First-principles data

When unstrained Nb2AlC (P63/mmc) is measured, the band gap is 0 eV (a metal, no gap).
Task: estimate the PBEsol result for 211 MAX phase Nb$_{2}$AlC (+1.2% [1$\bar{1}$00]/[11$\bar{2}$0] shear strain).
Answer: calculated VBM–CBM gap 0.00 eV

Q: What does r2SCAN+rVV10 give for tetragonal W$_{3}$GeSi$_{5}$ in I4mm?
A: The calculated VBM–CBM gap is 0.00 eV.

Task: estimate the PBEsol+D3 result for trigonal In$_{4}$Al$_{2}$NAs$_{5}$ in P3m1 (biaxial ε$_{∥}$ = -1%, (0001) plane).
Answer: calculated VBM–CBM gap 0.00 eV

As measured, unstrained MoGe2 (phase not stated) has a band gap of 0 eV (metallic, no gap).
Task: estimate the r2SCAN0 result for MoGe2 in P6222 (-0.75% biaxial strain in the (0001) plane).
Answer: calculated VBM–CBM gap 1.16 eV

Task: estimate the r2SCAN+rVV10 result for Cs2NiIClBr2 in Pm.
Answer: calculated VBM–CBM gap 0.86 eV

Q: What does HSE06 give for hexagonal ordered Ni$_{3}$Al$_{0.5}$Ga$_{0.5}$Si$_{2}$ in P6/mmm?
A: The calculated VBM–CBM gap is 0.00 eV.

Experimentally, unstrained SiC (4H, P63mc) has a band gap of 3.26 eV (300 K).
Q: What does HSE06 give for 36H-SiC (biaxial ε$_{∥}$ = +0.5%, (0001) plane)?
A: The calculated VBM–CBM gap is 2.71 eV.

Task: estimate the PBEsol result for tetragonal PtPdPb$_{4}$ in P4/mmm.
Answer: calculated VBM–CBM gap 0.00 eV

Experiment gives unstrained InSe (P63/mmc) a band gap of 1.28 eV.
Task: estimate the HSE06+D3 result for beta-InSe in P63/mmc (-1% uniaxial strain along [0001]).
Answer: calculated VBM–CBM gap 1.20 eV

Task: estimate the HSE06 result for tetragonal Cs$_{2}$Cd$_{2}$PBi in P4mm.
Answer: calculated VBM–CBM gap 0.45 eV

Task: estimate the r2SCAN result for rhombohedral Cs$_{4}$Na$_{4}$Tl$_{4}$BiSb$_{3}$ in R3m.
Answer: calculated VBM–CBM gap 0.64 eV

Task: estimate the PBEsol result for monoclinic Ba$_{2}$InGaO$_{5}$ in Cm (biaxial ε$_{∥}$ = +1%, (001) plane).
Answer: calculated VBM–CBM gap 1.84 eV

Q: What does HSE06+D3(BJ) give for Hf₃SSeTe₄ in P3m1, trigonal (at a pressure of 6 GPa)?
A: The calculated VBM–CBM gap is 0.00 eV.

Task: estimate the sX-LDA result for cubic LiPd$_{2}$Sb in Fm$\bar{3}$m (keeping the YPd$_{2}$Sb lattice).
Answer: calculated VBM–CBM gap 0.00 eV

Q: What does HSE06 give for monoclinic Bi$_{2}$YS$_{4}$I in C2/m?
A: The calculated VBM–CBM gap is 2.02 eV.

Q: What does HSE06+D3(BJ) give for monoclinic ordered Hf$_{0.5}$Zr$_{0.5}$SeTe in Cm (remark: doubtful)?
A: The calculated VBM–CBM gap is 0.21 eV.